Simulation summary

r²SCAN+D3 gives scheelite-type BaWO4 (I41/a) an electronic dielectric constant of 3.30.

RPA predicts that cadmium chloride (CdCl2) (R-3m) (at the r2SCAN+rVV10 geometry) has a ΔE_f of -1.31 eV atom⁻¹. As measured, CdCl2 (R-3m) has a formation enthalpy of -391.5 kJ/mol (298 K).

BEEF-vdW gives half-Heusler hafnium nickel tin (F-43m) a second-order elastic constant C33 of 231 GPa, a second-order elastic constant C44 of 71.4 GPa and a second-order elastic constant C66 of 71.4 GPa.

LAK predicts that MnGa4 (Im-3m) has a site-resolved spin magnetic moment of Mn of 2.59 μB. When it is measured, the ordered moment is 0.8 μB (cubic PtHg4 type, for Mn, 1.5 K, neutron powder diffraction).

RPA gives monoclinic tungsten dioxide (P21/c) (at the r2SCAN geometry) a cohesive energy per atom of 6.44 eV atom⁻¹. Measurements on it find a cohesive energy of 6.63 eV per atom (atomization enthalpy at 298 K, from measured heats, thermochemical cycle).

PBE+D3 predicts that GdAgGe (P-62m) has a volume of 20.5 Å3/atom. In the lab, it shows a volume of 20.92 Å³/atom (diffraction).

PBE+D3 predicts that wurtzite aluminum nitride (P63mc) has a total (electronic + ionic) dielectric constant of 8.6. Experiment gives it a static permittivity of 8.9.

r2SCAN gives magnesium ferrite (MgFe2O4) (Imma) a cohesive energy per atom of 5.27 eV atom⁻¹.

BLYP gives CsCl-type AlIr a volume of 14.2 Å3/atom.

r²SCAN+D3 predicts that CsBa2SnS4Cl (P21/c) has a ΔE_f of -1.87 eV atom⁻¹.

DD-RSH-CAM with spin-orbit coupling predicts that ZrSeS (P3m1) (at the r2SCAN+rVV10 geometry) has a theoretical minimum direct band gap of 2.02 eV.

PBE0 predicts that ErVO4 (I41/amd) has an isotropic shear modulus of 57.4 GPa, a tensile modulus (isotropic) of 152 GPa, an effective isotropic Poisson ratio of 0.326, a second-order elastic constant C11 of 263 GPa, a second-order elastic constant C12 of 51.4 GPa and a second-order elastic constant C13 of 92.5 GPa. Experiment gives ErVO4 (I41/amd) a C11 of 256.6 GPa (Brillouin scattering), a C12 of 53 GPa (Brillouin scattering) and a C13 of 79 GPa (Brillouin scattering).

AM05 gives BiAgP2Se6 (R-3) (remark: it relaxed far from the starting structure) a volume of 41.9 Å3/atom. As measured, it has a volume of 25.30 Å³/atom (293 K, diffraction).

MACE-MPA-0 (a learned potential that was trained on PBE), at its own relaxed structure and not DFT's gives cerium tetraboride (CeB4) (P4/mbm) a volume of 10.5 Å3/atom. When CeB4 (P4/mbm) is measured, the volume is 10.64 Å³/atom (diffraction).

optB88-vdW gives rock-salt strontium sulfide (Fm-3m) a ν_TO(Γ) of 186 cm⁻¹. As measured, it has a zone-centre TO phonon of 185 cm⁻¹.

B3LYP gives A15 trimolybdenum silicide a volume of 14.8 Å3/atom. Experiment gives it a volume of 14.64 Å³/atom (diffraction).